Calculated properties

Task: estimate the r2SCAN+rVV10 result for a 2D sheet of Ge2NBr (space group Pmn21, orthorhombic) (2 layers).
Answer: calculated lowest direct bandgap 1.286 eV

Q: What does PBE+D3 give for the (11-20) face of trilithium antimonide (space group P63/mmc, hexagonal) (11.4 Å film)?
A: The calculated lowest direct bandgap is 0.674 eV.
In experiments on Li3Sb (Fm-3m), the smallest direct gap is 3.1 eV (film, optical).

Task: estimate the HSE06 result for the (10-10) surface of 4H-Ge (space group P63/mmc) (13.9 Å film, hydrogen-capped).
Answer: calculated lowest direct bandgap 1.247 eV

Q: What does HSE06@PBE give for In2Ga2AlAs5 (space group Cm, monoclinic)?
A: The calculated lowest direct bandgap is 1.202 eV.

Q: What does HSE06@PBE give for In2SeS (space group Pmn21)?
A: The calculated lowest direct bandgap is 2.161 eV.

Task: estimate the HSE06@PBE result for wurtzite tin monocarbide (space group P63mc, hexagonal).
Answer: calculated lowest direct bandgap 1.739 eV

Q: What does optB88-vdW give for α-quartz GeO2 (space group P3221)?
A: The calculated lowest direct bandgap is 3.241 eV.
Experiment gives it a band gap of 6.6 eV (hexagonal, quartz type).

Q: What does PBE0@PBE give for the (010) face of silicon dioxide (space group Cc, monoclinic) (4.4 Å film)?
A: The calculated lowest direct bandgap is 8.023 eV.
As measured, bulk SiO2 (P42/mnm) has an optical gap of 8.75 eV (single crystal, 290 K, optical absorption threshold).

Task: estimate the HSE06@PBE result for the (100) surface of InGaN2 (space group Pmn21) (8.5 Å film).
Answer: calculated lowest direct bandgap 1.667 eV
Experiment gives In0.5Ga0.5N (alloy, wurtzite, P63mc) a band gap of 1.75 eV (film, 295 K, optical absorption).

Q: What does rSCAN give for titania (space group Pnma, orthorhombic)?
A: The calculated lowest direct bandgap is 3.714 eV.
Measurements on TiO2 (anatase, I41/amd) find a smallest direct gap of 3.5 eV.

Q: What does PBEsol give for a 2D sheet of HfSSe (space group P-3m1, trigonal) (4 layers)?
A: The calculated lowest direct bandgap is 1.533 eV.

Q: What does HSE06+D4 give for the (11-20) face of 15R-zinc(II) sulfide (3.8 Å film)?
A: The calculated lowest direct bandgap is 4.104 eV.
Experiment gives bulk ZnS (β, F-43m) a band gap of 3.6 eV (0 K).